Computed values

With r2SCAN meta-GGA, we obtain for the (010) facet of Ti5TaCo6 (Cmmm, orthorhombic) (6.3 Å thick film) (remark: doubtful) a density of states within about 0.2 eV of the Fermi level of 0.651 states/eV per atom, a spin polarisation near the Fermi level of 4.41 % and a largest spin moment on one atom of 1.396 μB.
With r2SCAN+D3(BJ), we obtain for the (100) facet of BeZnS2 (Pna2_1, orthorhombic) (12.4 Å thick film) an electron affinity of 2.76 eV.
With r2SCAN meta-GGA, we obtain for the (110) facet of Ge2SbTe4 (C2/m, monoclinic) (11.6 Å thick film) a calculated band gap of 0.00 eV.
With MACE-MPA-0 (machine-learned potential), we obtain for the (11-20) facet of Sr2Au2PAs (P-6m2, hexagonal) (4.4 Å thick film) a surface energy of 0.73 J/m2.
With r2SCAN meta-GGA, we obtain for the (110) facet of TaMn (Pm-3m, cubic) (6.4 Å thick film) a surface energy of 2.94 J/m2.
Calculations on ilmenite CoTiO3 with PBEsol+U yield a largest spin moment on one atom of 2.734 μB. Experiment gives it an ordered moment of 3.08 μB (ilmenite, for Co, 1.5 K, neutron powder diffraction).
Calculations on Cu_Ni in IrNi (R-3m, rhombohedral) (1-in-16 replacement) with mBEEF yield a density of states within about 0.4 eV of the Fermi level of 1.175 states/eV per atom.
Calculations on the (101) facet of Rh4CoAl5 (P4/mmm, tetragonal) (11.6 Å thick film) with MS-PBEl yield a work function of 3.76 eV.
Calculations on Ba2IrO4 (I4/mmm, tetragonal) with vdW-DF-cx yield a density of states within about 0.4 eV of the Fermi level of 0.500 states/eV per atom.
With HSE06 hybrid DFT, we obtain for Fe4Pd3Ni (C2/m, monoclinic) a density of states within about 0.2 eV of the Fermi level of 0.349 states/eV per atom, a spin polarisation near the Fermi level of -32.04 % and a largest spin moment on one atom of 3.469 μB.
With GGA-PBEsol, we obtain for Cu substituting for Rh in Mg3Rh3In (R-3m) (1 in 12) a density of states within about 0.4 eV of the Fermi level of 0.298 states/eV per atom.
With GGA-PBEsol, we obtain for Si_Al in Ca2AlGeP (P-1, triclinic) (1-in-6 replacement) a substitution energy of 0.65 eV.